Computed values

With TPSS, we obtain for SbNbO4 (space group P21/c) (remark: doubtful: it includes the strain energy of another functional's geometry) an energy relative to the Cmmm phase of -164.0 meV/atom.
With PBE+U, we obtain for CrMn2SbO6 (space group P21/c) an E_form of -2.07 eV/atom.
Calculations on In3Ga2P5 (space group R3m) (+1.5% uniaxial strain along [11-20], other dimensions held) with PBEsol yield a strain-induced change in total energy of 1.930 meV/atom and a longitudinal stress in uniaxial tension (+) or compression (−) of 1.840 GPa.
Calculations on a freestanding sheet of palladium telluride (PdTe2) (biaxial in-plane strain ε = +2%) with PBEsol yield an electron affinity χ of 4.02 eV.
With HSE06@PBE, we obtain for zincblende Si0.5Ge0.5 a calculated band gap Eg of 1.13 eV. When Si0.5Ge0.5 (alloy, amorphous) is measured, the optical gap is 1.43 eV (film, hydrogenated a-Si,Ge:H, about 50 at.% Ge, magnetron sputtered, Tauc plot).
Calculations on orthorhombic nickel silicide (NiSi) (space group No. 59) (+1.5% [010] uniaxial strain, lateral dimensions fixed) with PBEsol yield a mean nearest-neighbor separation of 2.333 Å, a shortest center-to-vertex distance in the Si coordination polyhedron of 2.333 Å and a longest Si bond length in the first coordination shell of 2.384 Å.
With optB88-vdW, we obtain for orthorhombic scandium yttrium aluminum nitride (Sc2YAlN4) (space group No. 47) (under an applied pressure of 5 GPa) a calculated minimum direct energy gap of 0.306 eV.
Calculations on BaAl2ZrO6 (space group P4/mmm) with PBEsol (remark: without LO-TO splitting) yield a highest optical phonon frequency at Γ of 856 1/cm.
With LDA, we obtain for tetragonal Cd5S2Se2Te (space group No. 119) ((100) biaxial strain, ε = -0.75%) a strain-induced change in total energy of 0.806 meV/atom and a mean in-plane stress (negative in compression) of -0.633 GPa.
With HSE06, we obtain for Bi2S2Se (space group P-3m1) a calculated minimum direct energy gap of 1.362 eV.
Calculations on rhombohedral potassium lithium tantalum oxide (KLiTa2O6) (space group No. 155) with LAK yield a calculated band gap Eg of 3.27 eV.
Calculations on SnReSe4 (space group P-6m2) with PBE+D3(BJ) yield a density of states within about 0.2 eV of the Fermi energy of 0.533 states/eV per atom.
With r2SCAN, we obtain for hexagonal tin carbide (SnC) (space group No. 186) (remark: doubtful) a ⟨ε∞⟩ of 9.398 and an orientationally averaged refractive index in the long-wavelength limit of 3.066.
Calculations on orthorhombic ordered GeSe0.5S0.5 (space group No. 26) with PBEsol yield a volumetric mass density of 5.147 g cm⁻³, a mean nearest-neighbor separation of 2.492 Å, a cell parameter a of 3.725 Å, a lattice parameter b of 5.712 Å, a c-axis length of 7.770 Å and an avg. 1NN shell distance (Ge site) of 2.889 Å.
With rSCAN, we obtain for wurtzite GaN (space group No. 186) ((0001) biaxial strain, ε = +0.5%) a calculated band gap Eg of 2.27 eV. In experiments on unstrained GaN (wurtzite, P63mc), the band gap is 3.4 eV (optical).
Calculations on trigonal ordered ZnSe0.5Te0.5 (space group No. 156) with HSE06@PBE yield a calculated minimum direct energy gap of 1.362 eV. In experiments on ZnSe0.5Te0.5 (alloy, F-43m), the band gap is 2.3 eV.
Calculations on Mo2S3Se (space group Cm) with HSE06@PBE yield a calculated band gap Eg of 1.19 eV. In the lab, Mo2S3Se (alloy, P63/mmc) shows an optical gap of 1.79 eV (1 layer, photoluminescence).
Calculations on a sheet of W2S3Se (+1.5% uniaxial strain along a shortest lattice vector) with PBEsol yield a strain-induced change in total energy of 2.695 meV/atom and a uniaxial stress as force per unit width (positive for tension) of 2.006 N/m.
With SevenNet-0 (machine-learned potential), we obtain for orthorhombic iron gallium nitride (Fe2GaN3) (space group No. 44) ((100) biaxial strain, ε = -1.2%) a strain-induced change in total energy of 1.164 meV/atom and a mean in-plane stress (negative in compression) of -1.530 GPa.
Calculations on cubic perovskite CaZrO3 with PBEsol (remark: doubtful) yield a directionally averaged hole effective mass (harmonic mean) of 1.252 mₑ.
With PBE, we obtain for Ga-I a cell parameter a of 4.573 Å, a lattice parameter b of 7.746 Å, a c-axis length of 4.585 Å, a volumetric mass density of 5.703 g cm⁻³, a mean nearest-neighbor separation of 2.535 Å and a shortest center-to-vertex distance in the Ga coordination polyhedron of 2.535 Å. As measured, it has a = 4.52 Å (A11, 293 K, on the paper's own axes) and a density of 5.9 g/cm³ (298 K, rounded value).
With r²SCAN+rVV10, we obtain for rhombohedral bismuth ruthenium oxide (BiRuO3) (space group No. 161) (-1.5% [0001] uniaxial strain) a density of states within about 0.2 eV of the Fermi energy of 0.618 states/eV per atom.
Calculations on monoclinic In3Ga3N4Sb2 (space group No. 8) ((100) biaxial strain, ε = -1.5%) with PBEsol yield a longest In bond length in the first coordination shell of 2.210 Å and a lattice strain Δd/d0 of the (100) planes of 1.235 %.
Calculations on trigonal yttrium scandium aluminum nitride (YScAlN3) (space group No. 156) with LDA yield an E_form of -1.86 eV/atom.